Within DFT-PBE, the δ-TiN (001) surface (film thickness 6.3 Å) (remark: doubtful: it includes the strain energy of another functional's geometry) is found to have a specific surface energy of 1.15 J m-2. Within DFT (LDA), the monoclinic Cd$_{2}$Hg$_{3}$ZnTe$_{6}$ (010) surface (Cm) (film thickness 20.2 Å) is found to have an average nearest-neighbor distance ⟨d$_{NN}$⟩ of 2.698 angstrom, a distance between the top and bottom atomic planes of the slab of 18.55 angstrom and a minimum nearest-neighbour distance of 2.582 angstrom. A Bi-for-Ge substitution in trigonal Si$_{2}$CGe (P3m1) (1/9 substitution) was studied in DFT-PBE (remark: doubtful: it includes the strain energy of another functional's geometry), where its energy of substitution equals 2.88 eV. Measurements on HgSe (tiemannite, F-43m) find a density of 8.266 g/cm³. Within DFT-PBEsol, wurtzite HgSe is found to have a unit cell dimension a of 4.346 angstrom, a lattice parameter c of 7.103 angstrom, a mass per unit volume of 7.990 g cm⁻³, an average nearest-neighbor distance ⟨d$_{NN}$⟩ of 2.660 angstrom and a minimum nearest-neighbour distance of 2.660 angstrom. Experimentally, GeSe (Pnma) has a band gap of 1.1 eV (orthorhombic, indirect). α-GeSe was studied in PBE0@PBE, where its calculated band gap equals 1.79 eV. Experimentally, RbH (Fm-3m) has a band gap of 4.91 eV (powder, optical transmission). rock-salt RbH (Fm-3m) was studied in DFT-PBEsol, where its calculated band gap equals 2.68 eV. Within DFT-PBEsol, the rhombohedral Fe$_{2}$O$_{3}$ (0001) surface (R$\bar{3}$c) (film thickness 4.4 Å) (remark: doubtful) is found to have an average nearest-neighbor distance ⟨d$_{NN}$⟩ of 1.781 angstrom, a distance between the top and bottom atomic planes of the slab of 3.156 angstrom and a minimum nearest-neighbour distance of 1.758 angstrom. Within DFT-PBEsol, a Si-for-Al substitution in tetragonal RuCuAl$_{2}$ (P4/mmm) (1/16 substitution) is found to have a DOS near E$_{F}$ (about ±0.4 eV) of 0.298 states/eV per atom. Within PBEsol+D3(BJ), Bi substituting for Sn in SnSiO4 (C2221) (1 in 4) is found to have a total magnetic moment per cell of 1 μ_B and a maximum atom-resolved spin moment of 0.245 μ_B. Neutral antisite S on the P sublattice (site 2 of 2) in ferroelectric SnPS$_{3}$ (vs. pure elements, 40 atoms/cell) was studied in DFT-PBE, where its E$_{f}$ equals 2.74 eV. A (0001) film of Sc$_{2}$O$_{3}$ (thickness ≈ 7 Å, Se substituted for the outermost O) was studied in HSE03, where its calculated band gap equals 0.00 eV. Within DFT-PBE, a neutral O vacancy (4-fold site) in HfZr2TiO8 (I-4) (24-atom cell, from the pure elements) is found to have an E$_{f}$ of 5.52 eV. the orthorhombic K$_{2}$S$_{3}$ (100) surface (Cmc2$_{1}$) (film thickness 3.6 Å) was studied in revPBE (remark: doubtful: it includes the strain energy of another functional's geometry), where its specific surface energy equals 0.20 J m-2. Within DFT-PBEsol, the (100) surface of PdNiSi2 (Pmn21) (10.2 Å film) is found to have a specific surface energy of 1.80 J m-2. Cd substituting for Al (site 1 of 2) in ScInAl2O6 (R3) (1 in 8) was studied in DFT-r2SCAN (remark: doubtful: it includes the strain energy of another functional's geometry), where its energy of substitution equals 7.87 eV. A neutral Sn-on-Zr antisite in A15 Zr3Sn (Pm-3n) (32-atom cell) was studied in DFT-PBEsol, where its DOS near E$_{F}$ (about ±0.4 eV) equals 1.150 states/eV per atom.